Compound & Symmetry & Case & Theory & Remark & Result & expt. \\
\hline
Ga2In3P4Sb & R3m & - & N12 & - & lowest optical phonon frequency at Γ (imaginary shown as negative) 25.98 cm^-1 & - \\
InScN2 & C2/m & - & PBEsol & - & average volume per atom 11.9 Å³ per atom & - \\
Ba3CaRu2O9 & P-3m1 & - & PBEsol+SOC & - & calculated bandgap 0.00 eV & - \\
Sr4Bi2O & I4/mmm & on the lattice of Ca4Bi2O & r2SCAN & - & average nearest-neighbor distance 2.707 Å; avg. 1NN shell distance (Sr site) 2.498 Å & - \\
TlAgS & P4/nmm & - & LDA & doubtful: the gap is so narrow that the bands may be inverted & electron effective mass m* 0.12 m_0 & - \\
Zn4SSe2Te & Amm2 & - & PET-OMAD-S (machine-learned potential) & - & ΔEf -0.61 eV/atom & - \\
Cd2ZnBe3S4Se2 & P1 & - & PET-OMAD-S (machine-learned potential) & - & compression modulus 73 GPa & - \\
Ti2PtPdIn2 & P-6m2 & - & BEEF-vdW & - & ΔEf -0.44 eV/atom & - \\
Rh7Ti & Fm-3m & (001) in-plane biaxial strain of +1% & HSE06 & - & near-Fermi-level density of states (DOS, window half-width ≈ 0.2 eV) 0.826 states/eV per atom; energy relative to the unstrained structure 3.742 meV atom⁻¹; average in-plane stress (σxx + σyy)/2 (tensile > 0) 4.269 GPa & - \\
GaLiSTe & I2_12_12_1 & - & PBEsol & - & calculated direct gap Eg,dir 2.103 eV & - \\
CaBa2O3 & C2/c & +1.2% [001]/[010] shear strain & r2SCAN & - & lowest optical phonon frequency at Γ (imaginary shown as negative) 46.53 cm^-1; average ε∞ 3.708; directionally averaged long-wavelength refractive index 1.926 & - \\
W7Ti2 & P-3m1 & - & EAM (force field) & - & lowest optical phonon frequency at Γ (imaginary shown as negative) 93.97 cm^-1 & - \\
Al5N2P3 & R3m & - & r2SCAN & - & calculated direct gap Eg,dir 0.270 eV & - \\
SrLa & P-6m2 & on the lattice of CaLa & PBEsol & - & near-Fermi-level density of states (DOS, window half-width ≈ 0.2 eV) 1.648 states/eV per atom; average Fermi velocity 2.378 10⁵ m/s; free-carrier plasma energy averaged over all directions 3.123 eV; ab-plane unscreened plasma frequency 3.173 eV; Drude plasma frequency for light polarized along c 3.019 eV; orientationally averaged ρλ figure of merit 14.09 10⁻¹⁶ Ω m² & - \\
AlSc2YN4 & R-3m & (10-10) in-plane biaxial strain of -0.8% & WC & doubtful: the gap is so narrow that the bands may be crossed or inverted & calculated bandgap 0.08 eV & - \\
GaSb & - & (110) in-plane biaxial strain of +1.5% & PBEsol & without LO-TO splitting & highest-frequency Γ mode without LO–TO splitting 216 cm^-1 & unstrained GaSb (zinc blende, F-43m): highest zone-centre phonon = 225.6 cm⁻¹ (Raman scattering) \\